Simulation summary

| formula | symmetry | system | method | remark | result | experiment |
|---|---|---|---|---|---|---|
| GdAg2 | I4/mmm | (110) surface, 13.0 Å film | HSE06 | - | calculated band gap E_g 0.00 eV | - |
| MgZrZn2 | - | (110) film, about 12 Å thick, with Ag for the outermost Mg | PBEsol | - | work function 4.40 eV | - |
| Ge2HfTiO6 | R3m | neutral Ge vacancy (site 1 of 2), 40-atom cell | r2SCAN | - | mean outward NN displacement Δr around the defect 0.267 Å; largest atomic shift in the host crystal 0.277 Å | - |
| Sc₄FeGa₃ | P4/mmm | - | MACE-MPA-0 (machine-learned potential) | - | c44 56.40 GPa; Poisson's ratio (Voigt–Reuss–Hill average) 0.302; v_L (polycrystal) 5.200 km/s; aggregate shear-wave velocity V_S 2.771 km/s; θ_D from the mean sound velocity 351.7 K | - |
| MnPd₂Ga | P4/mmm | - | BEEF-vdW | - | density of states within about 0.4 eV of the Fermi energy 0.543 states/eV per atom; spin polarization around the Fermi energy -58.62 %; maximum site-projected spin moment 3.826 Bohr magnetons | - |
| ZrNbSe2Te2 | P2/m | Sb substituting for Te, 1 in 8 | r2SCAN+D3(BJ) | - | a-axis length 6.450 Å; b lattice parameter 3.688 Å; unit-cell parameter c 6.564 Å; average distance from the dopant site to its 3 nearest neighbors 2.855 Å; volume change per atom -0.744 % | - |
| chalcopyrite AgAlSe₂ | - | - | HSE06 | - | formation energy -0.78 eV/atom | - |
| Cs2PbCl2At2 | I4/mmm | (100) surface, 8.5 Å film | PBEsol | - | IP 5.01 eV | - |
| Ag₂HgSnS₃Te (010) | Cm | 12.3 Å slab | HISS | - | calculated band gap E_g 2.02 eV | - |
| Ga₃PAs₂ | - | (010)-oriented film, film thickness ca. 10 Å, Miller–Bravais indices {10-10} in the hexagonal parent, Sb substitution at the outermost As positions | PBEsol | - | mean nearest-neighbour (NN) spacing 2.415 Å; separation of the outermost nuclei along the surface normal 9.010 Å; minimum distance d_min from a substitution site to any atom in the rest of the slab 2.542 Å | - |
| LaThPt₄Si₄ | C2/m | V_Si× center (site 2 of 2), 30-atom cell, chemical potentials of the pure elements | r2SCAN | - | defect formation enthalpy ΔH_f 2.12 eV | - |
| CdS | P63mc | - | MN12-SX | - | calculated largest energy gap near the Fermi level 1.990 eV; calculated E_LUMO − E_HOMO 1.990 eV | CdS (phase not stated): band gap = 2.5 eV (macroscopic crystal) |
| Zr₃GeO₈ | I-42m | Mn_Ge center, 1/4 substitution | DD-r2SCANH | - | calculated largest energy gap near the Fermi level 3.645 eV; calculated E_LUMO − E_HOMO 3.645 eV; total spin magnetic moment of the cell 3 Bohr magnetons; maximum site-projected spin moment 2.700 Bohr magnetons | - |
| BaScV₂O₈ | P-3m1 | - | r2SCAN | - | a-axis length 5.591 Å; unit-cell parameter c 7.331 Å | - |
| wurtzite ZnSe | P63mc | Sb substituting for Se, 1 in 18 | PBEsol | doubtful | total spin magnetic moment of the cell 0.500 Bohr magnetons; maximum site-projected spin moment 0.099 Bohr magnetons | - |
| SrIr₂Ge₂ (100) | I4/mmm | 8.4 Å slab | rVV10 | doubtful | work function 4.11 eV | - |
| BaCdCu₄O₆ | C2/m | - | PBEsol | doubtful: it relaxed to a cell whose proportions differ from the given one's by over 8% | cell volume per atom 13.2 Å3/atom | - |
| MnSnS4 | - | neutral Mn vacancy in a sheet, 36-atom cell, from the pure elements | PBEsol | - | defect formation enthalpy ΔH_f 5.25 eV | - |
| Bi4As3 | R-3m | Pb substituting for Bi (3-fold site), 1 in 16 | r2SCAN+SOC | - | density of states within about 0.4 eV of the Fermi energy 0.483 states/eV per atom | - |
| CdSn₂I₆ | C2/m | - | r2SCAN+D3(BJ)-ATM | - | calculated band gap E_g 1.87 eV | - |
| HfTi₆SiC₄ | P-6m2 | Ag_Ti center (site 2 of 3), 1/24 substitution | r2SCAN | - | density of states within about 0.4 eV of the Fermi energy 0.429 states/eV per atom | - |
| LuBiO₂ (11-20) | R-3m | 6.8 Å slab | r2SCAN | - | calculated lowest direct band-gap energy E_dir 0.335 eV | - |
| BiRhO₃ | Pnma | - | r2SCAN | - | a-axis length 5.863 Å; b lattice parameter 7.761 Å; unit-cell parameter c 5.367 Å; crystallographic density D_x 9.788 g/cm³; mean nearest-neighbour (NN) spacing 2.100 Å; minimum distance between any two atoms 2.055 Å | a = 5.81, b = 7.772, c = 5.351 Å (synchrotron X-ray powder diffraction, on the paper's own axes) |
| Sc3InAl2N6 | Cm | neutral Al-on-Sc antisite (site 3 of 3), 36-atom cell, from the pure elements | SG4 | - | defect formation enthalpy ΔH_f 1.87 eV | - |